TlMgSbBr$_{6}$ in #162 by SCAN+rVV10 (remark: doubtful: it relaxed to a cell whose proportions differ from the given one's by over 8%) -> atomic volume 33.6 Å^3/atom
MgLaAgGa2 in I-4m2 by r²SCAN-L -> atomic volume 21.6 Å^3/atom
YZnGa in #44 by DFT (PBEsol) -> atomic volume 19.3 Å^3/atom
RbHg$_{4}$Bi$_{3}$ in #123 by DFT (PBEsol) -> atomic volume 32.0 Å^3/atom
Sb$_{3}$AsS$_{3}$ in #166, (0001) in-plane biaxial strain of -0.75% by rev-vdW-DF2 -> atomic volume 24.8 Å^3/atom
NbW$_{4}$Mo$_{5}$ in #123 by DFT (PBEsol) -> atomic volume 15.7 Å^3/atom
Hf$_{3}$FeRh$_{2}$ in #123 by r2SCAN meta-GGA -> atomic volume 16.7 Å^3/atom
UHg$_{2}$ in #191 by HSE06 hybrid DFT -> atomic volume 23.1 Å^3/atom; vs lab value: volume = 23.00 Å³/atom (diffraction)
Ag$_{2}$TcF$_{6}$ in #164 by PET-MAD-S 1.6 (machine-learned potential) -> atomic volume 12.7 Å^3/atom
C$_{24}$H$_{16}$N$_{2}$ in #14 by rVV10 (remark: doubtful: the cell isn't fully relaxed) -> atomic volume 9.2 Å^3/atom; vs lab value: volume = 9.37 Å³/atom (113 K, diffraction)
ordered Ta$_{0.5}$Nb$_{0.5}$Fe$_{2}$Pt in #123, FM by DFT (PBEsol) -> atomic volume 13.3 Å^3/atom
Ga$_{5}$BN$_{5}$P in #8 by DFT (PBEsol) -> atomic volume 11.6 Å^3/atom
MnCoB$_{2}$ in #26, under 6 GPa pressure by HSE06 hybrid DFT (remark: doubtful: the cell isn't fully relaxed) -> atomic volume 8.4 Å^3/atom
1T-NbS$_{2}$ in #164, uniaxial strain ε = +1% along [11$\bar{2}$0] by r²SCAN+D3(BJ) -> atomic volume 19.3 Å^3/atom
Mg4RhCd2Ag in R-3m by DFT (PBEsol) -> atomic volume 17.8 Å^3/atom
alpha-Bi$_{2}$SeO$_{5}$ by rVV10 -> atomic volume 16.4 Å^3/atom; vs lab value: volume = 15.91 Å³/atom (293 K, diffraction)
ordered ZrRhSb$_{0.25}$As$_{0.75}$ in #215, uniaxial strain ε = -0.75% along [001] by HSE06 hybrid DFT -> atomic volume 18.9 Å^3/atom
Hf3TiRh4Si4 in Pm by r2SCAN meta-GGA -> atomic volume 15.3 Å^3/atom
Au2Al3 in P-3m1 by EAM (force field) -> atomic volume 19.3 Å^3/atom
ordered ScRh$_{2}$Ga$_{0.5}$Al$_{0.5}$ in #123 by vdW-DF3-opt1 -> atomic volume 14.6 Å^3/atom
CaLuSeS in #99 by DFT (PBEsol) -> atomic volume 21.4 Å^3/atom
Al4GaNP4 in Imm2 by PET-OMat-S (machine-learned potential) -> atomic volume 18.6 Å^3/atom
NiAgCu5 in R3m, +1% biaxial strain in the (0001) plane by SevenNet-l3i5 (machine-learned potential) -> atomic volume 12.8 Å^3/atom
ReRu$_{2}$Sb in #139 by SevenNet-0 (machine-learned potential) -> atomic volume 16.0 Å^3/atom